When Sn$_{2}$S$_{2}$SeTe (P3m1, #156) (on the lattice of Zr2S2SeTe) is calculated with LDA+SOC, the DOS near E$_{F}$ (about ±0.2 eV) is 0.228 states/eV per atom.
When Li2AuSi (F-43m) is calculated with DFT-r2SCAN, the DOS near E$_{F}$ (about ±0.2 eV) is 0.245 states/eV per atom, the average Fermi velocity is 10.06 10⁵ m/s, the polarization-averaged intraband plasma energy is 7.051 eV and the ρ × λ (directional average) is 10.46 10⁻¹⁶ Ω m².
We ran r2SCAN+rVV10 on ScAgZnAl (F$\bar{4}$3m, #216) (+2% biaxial strain in the (001) plane) (remark: doubtful: the average over energy may be far from the value at the Fermi level itself, and can even change the other way) and found that its DOS near E$_{F}$ (about ±0.2 eV) is 0.294 states/eV per atom.
When RuTi$_{3}$CN (Amm2, #38) is calculated with SOGGA, the DOS near E$_{F}$ (about ±0.2 eV) is 0.736 states/eV per atom.
When Mg$_{3}$Hf$_{2}$ (R$\bar{3}$m, #166) is calculated with DFT-HSE06, the DOS near E$_{F}$ (about ±0.2 eV) is 0.364 states/eV per atom.
When YGaH$_{6}$ (R$\bar{3}$m, #166) is calculated with HISS, the DOS near E$_{F}$ (about ±0.2 eV) is 0.029 states/eV per atom.
We ran DFT-PBEsol on Ag2TlGaO4 (P-3m1) and found that its DOS near E$_{F}$ (about ±0.2 eV) is 0.219 states/eV per atom, its G$_{VRH}$ is 26.17 GPa, its Young's modulus (Voigt–Reuss–Hill average) is 73.34 GPa, its elastic constant C$_{11}$ is 151.8 GPa, its elastic constant C$_{12}$ is 82.67 GPa and its elastic constant C$_{13}$ is 91.86 GPa.
When Ta$_{5}$Mo (P4/mmm, #123) is calculated with r2SCAN+SOC, the DOS near E$_{F}$ (about ±0.2 eV) is 1.119 states/eV per atom.
We ran DFT (LDA) on InSi$_{2}$ (R$\bar{3}$m, #166) and found that its DOS near E$_{F}$ (about ±0.2 eV) is 0.261 states/eV per atom and its average Fermi velocity is 12.29 10⁵ m/s.
When TiTaAlC (P$\bar{6}$m2, #187) is calculated with HSEsol, the DOS near E$_{F}$ (about ±0.2 eV) is 0.258 states/eV per atom.
We ran DFT-HSE06 on CaPdGe (P63/mmc) and found that its DOS near E$_{F}$ (about ±0.2 eV) is 0.403 states/eV per atom.
We ran DFT-PBEsol on Y$_{4}$SiSeS$_{2}$ (P2/m, #10) and found that its DOS near E$_{F}$ (about ±0.2 eV) is 0.330 states/eV per atom, its G$_{VRH}$ is 54.30 GPa, its Young's modulus (Voigt–Reuss–Hill average) is 134.8 GPa, its Poisson's ratio (Voigt–Reuss–Hill average) is 0.241, its longitudinal sound velocity v$_{l}$ (polycrystalline) is 5.662 km s⁻¹ and its speed of sound (shear waves, polycrystal) is 3.308 km s⁻¹.
When Hf$_{2}$TiSe$_{3}$Te$_{3}$ (P3m1, #156) (+3% uniaxial strain along [11-20]) is calculated with rVV10, the DOS near E$_{F}$ (about ±0.2 eV) is 0.288 states/eV per atom, the total energy per atom referenced to zero strain is 5.856 meV per atom and the uniaxial stress (tension positive) is 2.266 GPa.
We ran WC on HfTiNbAu (P4mm, #99) and found that its DOS near E$_{F}$ (about ±0.2 eV) is 0.991 states/eV per atom and its average Fermi velocity is 3.644 10⁵ m/s.
We ran DFT (LDA) on V2AlC MAX phase (P63/mmc) (-1.5% biaxial strain in the (11-20) plane, other dimensions held) and found that its DOS near E$_{F}$ (about ±0.2 eV) is 0.519 states/eV per atom, its total energy per atom referenced to zero strain is 8.218 meV per atom and its mean in-plane normal stress in the tension-positive convention is -7.776 GPa.
When Heusler HfPd$_{2}$Sn (Fm$\bar{3}$m, #225) (on the lattice of TiPd2Sn) is calculated with DFT-PBEsol, the DOS near E$_{F}$ (about ±0.2 eV) is 0.380 states/eV per atom and the average Fermi velocity is 5.561 10⁵ m/s.
We ran DFT-r2SCAN on SrPt3Cu2 (P6/mmm) (remark: doubtful) and found that its DOS near E$_{F}$ (about ±0.2 eV) is 0.494 states/eV per atom.
We ran PBEsol+SOC on D03 Fe$_{3}$Ge (-1.2% uniaxial strain along [111]) and found that its DOS near E$_{F}$ (about ±0.2 eV) is 0.864 states/eV per atom, its maximum atom-resolved spin moment is 2.541 μB and its magnitude of the largest atomic orbital magnetic moment is 0.050 μB. Measurements on unstrained Fe3Ge (Pm-3m) find an ordered moment of 2.2 μB (for Fe, magnetization and Mossbauer spectroscopy).
When ZrW$_{2}$S$_{6}$ (C2/m, #12) is calculated with rVV10, the DOS near E$_{F}$ (about ±0.2 eV) is 0.304 states/eV per atom, the G$_{VRH}$ is 23.17 GPa, the Young's modulus (Voigt–Reuss–Hill average) is 59.42 GPa and the Poisson's ratio (Voigt–Reuss–Hill average) is 0.282.
We ran DFT-HSE06 on Li2PdAl (F-43m) and found that its DOS near E$_{F}$ (about ±0.2 eV) is 0.318 states/eV per atom and its average Fermi velocity is 9.930 10⁵ m/s.
When LaCuIn$_{2}$Si (Imm2, #44) is calculated with DFT-HSE06, the DOS near E$_{F}$ (about ±0.2 eV) is 0.392 states/eV per atom.
We ran DFT-HSE06 on MgTiCuZn (F$\bar{4}$3m, #216) and found that its DOS near E$_{F}$ (about ±0.2 eV) is 0.404 states/eV per atom and its average Fermi velocity is 5.750 10⁵ m/s.
We ran r2SCAN+rVV10 on Hf$_{3}$Ti$_{2}$In (Cmmm, #65) and found that its DOS near E$_{F}$ (about ±0.2 eV) is 1.111 states/eV per atom.
When Ba$_{2}$Fe$_{2}$OS$_{2}$F$_{2}$ (I4/mmm, #139) is calculated with DFT-PBEsol, the DOS near E$_{F}$ (about ±0.2 eV) is 0.468 states/eV per atom, the spin polarization near the Fermi level is -34.38 % and the maximum atom-resolved spin moment is 3.144 μB.